Computed values

| Compound | Symmetry | Case | Functional | Remark | Result | experimental value |
|---|---|---|---|---|---|---|
| InS (indium(II) sulfide) | P63/mmc, no. 194 | initial structure: wurtzite | PBE+D3(BJ) | - | cell volume per atom 27.0 Å^3/atom | InS (Pnnm): volume = 23.29 Å³/atom (diffraction) |
| BaAl2ZrO6 | R32 | at 2 GPa | PBEsol | - | lowest zone-center optical phonon frequency (negative if imaginary) -234.0 cm-1 | - |
| Sn5Ge | Cm | +3.6% biaxial strain in the (010) plane | PBEsol | doubtful | density of electronic states g(E) within roughly 0.4 eV on either side of the Fermi level 0.144 states/eV per atom | - |
| anhydrite (anhydrous calcium sulfate) | Cmcm, no. 63 | -1.6% isotropic strain within the (001) plane | HSE06@PBE | - | computed electronic band gap 8.24 eV | - |